{"compound": "tetragonal PbHfO3 (lead hafnium oxide)", "space_group": "I4/m", "method": "SevenNet-l3i5 (machine-learned potential)", "volume [Å^3/atom]": 18, "lab value": "PbHfO3 (Pbam): volume 14.10 Å³/atom (100 K, diffraction)"}
{"compound": "monoclinic FePt2Ni4 intermetallic", "space_group": "C2/m", "method": "PBEsol", "average nearest-neighbor distance at the 12-coordinate Fe site [Å]": 2.623}
{"compound": "tetragonal LiGaCl4 (lithium tetrachlorogallate)", "space_group": "I-4", "system": "at 0.5 GPa", "method": "DD-RSH-CAM", "theoretical direct band gap [eV]": 8.683}
{"compound": "orthorhombic W3VS6Te2", "space_group": "Imm2", "method": "r2SCAN-L", "density of states within about 0.4 eV of the Fermi energy [states/eV per atom]": 0.315}
{"compound": "Hf5N4", "space_group": "I4/m", "system": "-2.4% biaxial strain in the (110) plane", "method": "CHGNet 0.3.0 (machine-learned potential)", "energy difference ΔE with respect to the unstrained lattice [meV per atom]": 15.13, "average in-plane stress (tensile positive) [GPa]": -7.902}
{"compound": "monoclinic Cr2Nb2C3 (chromium niobium carbide)", "space_group": "C2/m", "method": "r2SCAN", "density of states within about 0.2 eV of the Fermi energy [states/eV per atom]": 0.521}
{"compound": "Ca3NbFe2S9", "space_group": "P-3m1", "method": "PBEsol", "density of states within about 0.4 eV of the Fermi energy [states/eV per atom]": 0.526, "spin polarisation near the Fermi level [%]": -29.94, "maximum local spin moment [Bohr magnetons]": 2.428}
{"compound": "orthorhombic KCO2H", "space_group": "Cmcm", "system": "+2% biaxial strain in the (100) plane", "method": "HSE06", "theoretical direct band gap [eV]": 6.150, "median energy of optical excitations [eV]": 14.59, "energy difference ΔE with respect to the unstrained lattice [meV per atom]": 0.753, "average in-plane stress (tensile positive) [GPa]": 0.630}